- NiO, sheet: LDA density of states within about 0.2 eV of the Fermi energy 1.071 states/eV per atom, spin polarization near the Fermi level -17.89 %, largest on-site spin moment 0.570 Bohr magnetons
- Zr2Si3C4Ge in R3m: rev-vdW-DF2 density of states within about 0.2 eV of the Fermi energy 0.193 states/eV per atom
- IrCo₅ in Amm2, at a pressure of 6 GPa: PBEsol density of states within about 0.2 eV of the Fermi energy 1.107 states/eV per atom, spin polarization near the Fermi level -18.67 %, largest on-site spin moment 1.798 Bohr magnetons
- AlBNP in P3m1: optB88-vdW density of states within about 0.2 eV of the Fermi energy 0.135 states/eV per atom
- W2CoPt in Pmm2, at 8 GPa: optB86b-vdW density of states within about 0.2 eV of the Fermi energy 0.562 states/eV per atom, avg. Fermi velocity v_F 4.581 10⁵ m/s
- CsMn₂P₂ in I4/mmm, (001)-plane biaxial strain: +1.6%, cell clamped out of plane: LDA density of states within about 0.2 eV of the Fermi energy 0.648 states/eV per atom, spin polarization near the Fermi level -70.05 %, largest on-site spin moment 1.943 Bohr magnetons, E(ε) − E(0) 5.387 meV per atom, avg. in-plane stress (+ = tension) 2.404 GPa [observed: CsMn2P2 (I4/mmm): ordered moment 2.94 μB (for Mn, at 3.5 K, by neutron diffraction, on a powder)]
- CuIn₂SnO₆ in P6̄m2: r²SCAN density of states within about 0.2 eV of the Fermi energy 0.096 states/eV per atom, spin polarization near the Fermi level -50.81 %, largest on-site spin moment 0.708 Bohr magnetons
- Co₂PtNiSi₄ in Pm: WC density of states within about 0.2 eV of the Fermi energy 0.255 states/eV per atom
- Pb₂SiGe₃ in Cm: revPBE density of states within about 0.2 eV of the Fermi energy 0.086 states/eV per atom
- TiWC2 in R-3m: r2SCAN+rVV10 density of states within about 0.2 eV of the Fermi energy 0.330 states/eV per atom
- TaSi in Cmmm: LDA density of states within about 0.2 eV of the Fermi energy 0.413 states/eV per atom, avg. Fermi velocity v_F 8.339 10⁵ m/s
- Al2Ni in P-3m1: PBEsol density of states within about 0.2 eV of the Fermi energy 0.383 states/eV per atom, avg. Fermi velocity v_F 6.331 10⁵ m/s, direction-averaged ω_p 6.418 eV, ħω_p,ab 6.409 eV, c-axis unscreened plasma energy 6.436 eV, orientationally averaged ρλ figure of merit 9.324 10⁻¹⁶ Ω m²
- Hg in P6/mmm, ε_[0001] = -1.6%, uniaxial: r2SCAN+D3(BJ) (remark: doubtful) density of states within about 0.2 eV of the Fermi energy 0.147 states/eV per atom
- SnCuO₂, sheet, uniaxial ε = +1.6% along the shortest lattice translation: PBEsol (remark: doubtful) density of states within about 0.2 eV of the Fermi energy 0.278 states/eV per atom
- niccolite (NiAs), (101̄0)-plane biaxial strain: +2%: PBEsol density of states within about 0.2 eV of the Fermi energy 0.558 states/eV per atom, avg. Fermi velocity v_F 5.519 10⁵ m/s, E(ε) − E(0) 5.772 meV per atom, avg. in-plane stress (+ = tension) 3.457 GPa
- AuCu2Pt in F-43m: rVV10 density of states within about 0.2 eV of the Fermi energy 0.364 states/eV per atom, avg. Fermi velocity v_F 7.345 10⁵ m/s
- Al₂CoCu in P4/mmm, uniaxially strained by +2.4% along [110], zero transverse strain: PBEsol density of states within about 0.2 eV of the Fermi energy 0.517 states/eV per atom, avg. Fermi velocity v_F 4.269 10⁵ m/s, E(ε) − E(0) 6.097 meV per atom, uniaxial normal stress (compression negative) 6.566 GPa
- Cs2CuGaCl6 in Fm-3m: PBE (remark: doubtful) density of states within about 0.2 eV of the Fermi energy 0.135 states/eV per atom
- SrHfRu₄Si₄ in C2/m, (010)-plane biaxial strain: +0.8%: r²SCAN density of states within about 0.2 eV of the Fermi energy 0.449 states/eV per atom
- Ta₂Nb₂CN₃ in P4/mmm, at a pressure of 8 GPa: PBE density of states within about 0.2 eV of the Fermi energy 0.464 states/eV per atom
- TaWS3Se in P3m1: r2SCAN+rVV10 density of states within about 0.2 eV of the Fermi energy 0.393 states/eV per atom
- CsCl-type TiCu: LDA (remark: doubtful) density of states within about 0.2 eV of the Fermi energy 1.638 states/eV per atom, spin polarization near the Fermi level -0.06 %
- Mn₃Fe₃Sn₂N₂ in P4̄m2, (100)-plane biaxial strain: +1.6%: PBE density of states within about 0.2 eV of the Fermi energy 0.827 states/eV per atom, spin polarization near the Fermi level -11.07 %, largest on-site spin moment 2.458 Bohr magnetons, E(ε) − E(0) 3.902 meV per atom, avg. in-plane stress (+ = tension) 3.596 GPa
- Si₄GeC₂Sn in Pm: r2SCAN+SOC density of states within about 0.2 eV of the Fermi energy 0.218 states/eV per atom
- Sn₃C₆Si in R3m: rSCAN density of states within about 0.2 eV of the Fermi energy 0.173 states/eV per atom
- Zr₆MnTe₂ in P6̄2m, (101̄0)-plane biaxial strain: +1.5%: PBE density of states within about 0.2 eV of the Fermi energy 0.816 states/eV per atom, spin polarization near the Fermi level -12.42 %, largest on-site spin moment 1.596 Bohr magnetons, E(ε) − E(0) 4.751 meV per atom, avg. in-plane stress (+ = tension) 2.373 GPa
- Se in C2/m: TPSS (remark: doubtful) density of states within about 0.2 eV of the Fermi energy 0.151 states/eV per atom
- RuSi2 in Fm-3m: rVV10 density of states within about 0.2 eV of the Fermi energy 0.801 states/eV per atom
- CuSbSe₂ in P3m1: LDA density of states within about 0.2 eV of the Fermi energy 0.528 states/eV per atom, avg. Fermi velocity v_F 4.072 10⁵ m/s
- Cr₂OTeBr₂ in Pmm2: rev-vdW-DF2 density of states within about 0.2 eV of the Fermi energy 0.566 states/eV per atom, spin polarization near the Fermi level 89.03 %, largest on-site spin moment 3.561 Bohr magnetons
- bcc Fe in Im-3m: PBE density of states within about 0.2 eV of the Fermi energy 0.969 states/eV per atom, avg. Fermi velocity v_F 3.975 10⁵ m/s, spin polarization near the Fermi level 46.42 %, isotropic shear modulus μ (Hill approximation) 85.07 GPa, VRH Young's modulus 222.2 GPa, single-crystal elastic constant C11 279.4 GPa [observed: shear modulus 81.6 GPa (293 K, soft), Young's modulus 207 GPa (ingot iron), C11 237 GPa (bcc, 250 K)]
- PdPtCo₂O₄ in C2/m, (010)-plane biaxial strain: -1%: LDA density of states within about 0.2 eV of the Fermi energy 0.150 states/eV per atom, avg. in-plane stress (+ = tension) -5.944 GPa